First-principles data

r2SCAN meta-GGA predicts that HfCo2Si [P4/mmm, #123] has a theoretical band-gap energy of 0.0 eV.
rSCAN gives PbSnSeTe [P4/mmm, #123] (remark: doubtful: it includes the strain energy of another functional's geometry) a ΔEf of -0.4 eV atom⁻¹.
r2SCAN+D3(BJ) predicts that a two-dimensional structure of GaS (two layers, turned 180°, S over a hollow) has a valence band maximum below the vacuum level of 6.2 eV.
SCAN gives AuNiPdIn [P3m1, #156] (remark: doubtful) an electronic density of states near the Fermi level (within about 0.4 eV) of 0.825 states/eV per atom.
HSE06 hybrid DFT gives a two-dimensional structure of Cd2PCl (two layers, parallel, Cd over a hollow) a theoretical min. direct gap of 0.275 eV.
DFT-LDA gives a two-dimensional structure of NbSSe (two layers, parallel, Se over a hollow) an electronic density of states near the Fermi level (within about 0.2 eV) of 0.877 states/eV per atom and a bilayer E_bind per unit area of 0.305 J/m².
GGA-PBEsol gives In2AlGaAs2Bi2 [Pmm2] (2 + 2 superlattice) a ρ_calc of 6.237 g/cm³, a ⟨dNN⟩ of 2.611 Å, a lattice constant a of 4.335 Å, a length of lattice vector b of 4.413 Å, a lattice parameter c of 24.89 Å and a mean Al–neighbor distance (4 nearest neighbors) of 2.621 Å.
PBE+D3 gives a two-dimensional structure of InGaSe2 (two layers, parallel, Se over Se) a bilayer E_bind per unit area of 0.182 J/m².
HSE06@PBE predicts that orthorhombic SiS2 [Ibam, #72] has a theoretical band-gap energy of 3.8 eV.
SevenNet-0 (machine-learned potential) predicts that TaNbN2 [P-3m1, #164] has a G_Hill of 88.66 GPa, a polycrystalline Young's modulus (Hill) of 242.6 GPa, a stiffness matrix element C11 of 369.3 GPa, a stiffness matrix element C12 of 261.8 GPa, a stiffness matrix element C13 of 258.2 GPa and a stiffness matrix element C33 of 490.0 GPa.
GFN1-xTB (tight binding) predicts that ZB GaAs has a G_Hill of 29.25 GPa, a polycrystalline Young's modulus (Hill) of 74.71 GPa, a stiffness matrix element C11 of 83.59 GPa, a stiffness matrix element C12 of 42.09 GPa, a stiffness matrix element C44 of 36.81 GPa and a ν (Hill average) of 0.277. When it is measured, the shear modulus is 46.6 GPa, the Young's modulus is 120 GPa (zincblende), the C11 is 120 GPa, the C12 is 53.8 GPa (zincblende, 300 K, recommended value), the C44 is 59.4 GPa (zinc blende) and the Poisson's ratio is 0.24.
AM05 gives LiNbNCl [P-6m2, #187] a mean atomic volume of 14 Å3/atom.